Computed values

CsNbRb2S4 (No. 121) / SG4 / elastic stiffness c11 23.85 GPa / elastic stiffness c12 11.14 GPa / elastic stiffness c13 13.09 GPa / elastic stiffness c33 11.36 GPa / elastic stiffness c44 4.11 GPa
Al9Co2Sr (No. 191) / DFT-r2SCAN / lattice parameter a 7.844 Å / length of lattice vector c 3.894 Å / ρ 3.588 g/cm^3 / mean nearest-neighbour distance 2.498 Å; vs experiment: a = 7.91, c = 3.96 Å (single crystal, X-ray diffraction), density 3.49 g/cm³ (single crystal, measured density)
B4TaW3 (No. 25) / GAM / formation energy -0.81 eV per atom
Cd5MgS3Se3 (No. 156) / DFT-PBEsol / lowest q = 0 optical phonon frequency ν_opt (minus sign if imaginary) 23.19 cm^-1
V4Pd (I4/mmm) / DFT-r2SCAN (remark: without LO-TO splitting) / highest phonon wavenumber at q = 0 (without LO–TO splitting) 312 cm^-1
CrFeTa2 (No. 123) / DFT-HSE06 (remark: doubtful) / B_0 158 GPa
K2O6TaTi (No. 225) / SevenNet-l3i5 (machine-learned potential) / B_0 160 GPa
ordered Hf0.5Ti0.5Au (No. 99), pressurized to 5 GPa / mBEEF / DOS within ~0.2 eV of E_F 0.476 states/eV per atom / average v_F 4.679 10⁵ m/s
S3Se2TeTi3 (No. 156) / rVV10 / formation energy -1.19 eV per atom
Cu2HgPbS4 (I-42m), +1% biaxial strain in the (001) plane / DFT-PBEsol / DOS within ~0.2 eV of E_F 0.292 states/eV per atom / strain-induced change in total energy 0.767 meV per atom / mean in-plane stress σ_∥ (positive = tensile) 0.576 GPa
Pb7SnTe8 (No. 123) / DFT-PBEsol (remark: doubtful: the gap is so narrow that the bands may be inverted) / harmonic mean of the directional hole effective masses 0.064 m_0
Ba2ClO3Sc (No. 129) / DFT-r2SCAN / harmonic mean of the directional hole effective masses 2.241 m_0
Ge2O7ScY (No. 5) / DFT-PBEsol / ε_s 12.3
ZrTaSi (P4/nmm) / DFT-PBEsol / DOS within ~0.4 eV of E_F 0.418 states/eV per atom
Al2IrMoRu2 (No. 107) / DFT-r2SCAN / DOS within ~0.4 eV of E_F 0.438 states/eV per atom / ω_max(Γ) of the simulation cell 396.9 cm^-1
AlLa2O6Sc (No. 148) / DFT-PBEsol / formation energy -3.49 eV per atom
argutite (germanium dioxide) / DFT-PBEsol / ε_s 13.9; vs experiment: static permittivity 14.5 (single crystal, in the basal plane, infrared reflectance)
ordered HgSe0.75S0.25 (No. 38), pressurized to 3 GPa / DFT-r2SCAN (remark: without LO-TO splitting) / highest phonon wavenumber at q = 0 (without LO–TO splitting) 268 cm^-1
B2Fe3Mn (No. 42) / optB86b-vdW / DOS within ~0.2 eV of E_F 0.850 states/eV per atom / electron spin polarization in an energy window around E_F -10.93 % / maximum local spin moment 1.944 μB
InGaZnO4 (R3m), -0.75% uniaxial strain along [1-100] / DFT-r2SCAN / strain-induced change in total energy 0.343 meV per atom / stress along the uniaxial loading direction (positive for tension) -1.243 GPa
CdHgSSe (No. 9) / DFT-HSE06 / formation energy -0.52 eV per atom
CrNi2Pd (No. 123) / r²SCAN+rVV10 / V/N 12.2 Å³ per atom
C3GeNb3Sn (No. 25), (001)-plane biaxial strain: +1% / r²SCAN+rVV10 / distance from C to its farthest first-shell neighbor 2.180 Å / strain along the (001) plane normal -1.282 %
Ta2V (No. 129) / DFT-HSE06 / DOS within ~0.4 eV of E_F 1.048 states/eV per atom
InAl6N7 (R3m), +1% uniaxial strain along [0001], other dimensions held / DFT-HSE06 / computed bandgap energy 2.42 eV
BiSSb3Te5 (No. 160) / DFT (LDA) / V/N 29.8 Å³ per atom
Ni2P2Sc (No. 139) / DFT-PBEsol / DOS within ~0.2 eV of E_F 0.299 states/eV per atom / G_VRH 84.06 GPa / aggregate Young's modulus Y (VRH) 217.3 GPa / elastic stiffness c11 284.4 GPa / elastic stiffness c12 81.77 GPa / elastic stiffness c13 136.5 GPa
BiCl2ScSe2 (No. 8) / r²SCAN+D3(BJ) / ρ 4.809 g/cm^3 / mean nearest-neighbour distance 2.617 Å / lattice parameter a 25.29 Å / b 3.891 Å / length of lattice vector c 7.051 Å / lattice angle β of the conventional cell 106.1 degrees
zinc gallium telluride (ZnGa2Te4) (No. 166) / HSE06+D3(BJ) / computed bandgap energy 0.62 eV; vs experiment: ZnGa2Te4 (phase not stated): band gap 1.35 eV (298 K, structure uncertain)
Ag2CuMg (No. 139), (110)-plane biaxial strain: +2.4% / EAM (force field) / strain-induced change in total energy 9.013 meV per atom / mean in-plane stress σ_∥ (positive = tensile) 3.407 GPa
antiperovskite AlCLa3 / HSEsol / computed bandgap energy 0.00 eV
InLaSi2 (No. 164) / HSE12 / computed bandgap energy 0.00 eV